We ran PBE on KZn4AsO3 (space group P-6m2, #187) and found that its computed band gap is 0.00 eV.
We ran r2SCAN on alpha-PtO2 (space group P-3m1) and found that its computed band gap is 1.61 eV. Experiment gives PtO2 (P-3m1) a band gap of 1.3 eV (film, optical).
We ran PBEsol on a nanosheet of BiSb3SeS3Te2 and found that its computed band gap is 1.00 eV.
When minium (red lead) is calculated with HSE06, the computed band gap is 2.07 eV. Experiment gives Pb3O4 (P42/mbc) a band gap of 2.1 eV (n-type).